With GGA-PBEsol, we obtain for La2Ni4P3 (I-4m2) an elastic constant C33 of 246.3 GPa, an elastic constant C44 of 66.99 GPa, a Poisson's ratio (Hill average) of 0.292, a longitudinal speed of sound in a polycrystal of 5.777 km/s, a transverse speed of sound in a polycrystal of 3.133 km/s and an elastic Debye temperature of 414.1 K.
With TASK, we obtain for cubic double perovskite barium magnesium tungstate a computed band gap of 3.76 eV.
Calculations on Sr3ZnTaNbO9 (P3m1) with DD-PBE0 yield a computed smallest direct gap of 5.295 eV.
Calculations on tetragonal Lu4FeZn3 (P4/mmm) with GGA-PBEsol yield a density of states within about 0.2 eV of the Fermi level of 0.743 states/eV per atom, a shear modulus (Hill average) of 41.92 GPa, a Young's modulus (Hill average) of 107.6 GPa, an elastic constant C11 of 131.7 GPa, an elastic constant C12 of 53.85 GPa and an elastic constant C13 of 66.03 GPa.
With SCAN, we obtain for PtNi3Si2 (P-6m2) (at 1.5 GPa) a volume of 11.5 Å³ per atom.
Calculations on orthorhombic Mo3SiC (Cmcm) (fixed Ta3SiC cell) with optB88-vdW yield a computed band gap of 0.00 eV.
Calculations on L12 TiPt3 (Pm-3m) (+0.5% axial strain in the [001] direction) with HSE yield a volume of 15.0 Å³ per atom. Experimentally, unstrained TiPt3 (Pm-3m) has a volume of 14.80 Å³/atom (diffraction).
Calculations on Mg2ZnAl (P63/mmc) with DFT-LDA yield a volume of 18.1 Å³ per atom.
Calculations on tetragonal VMnPd6 (P4/mmm) with GGA-PBEsol yield a density of states within about 0.2 eV of the Fermi level of 0.622 states/eV per atom, a spin polarisation near the Fermi level of 29.26 %, a shear modulus (Hill average) of 86.93 GPa, a Young's modulus (Hill average) of 227.9 GPa, an elastic constant C11 of 331.3 GPa and an elastic constant C12 of 96.45 GPa.
Calculations on C4H24Cl2N8NiO8Te4 (P-1) with rVV10 (remark: without LO-TO splitting) yield a highest zone-center phonon of 3339 cm⁻¹.
With r²SCAN, we obtain for rhombohedral HfSnSi4CGe5 (R3) a density of states within about 0.4 eV of the Fermi level of 0.413 states/eV per atom.
Calculations on a sheet of gold(I) fluoride (AuF) (fixed TlF cell) with HSEsol yield an electron affinity of 5.90 eV.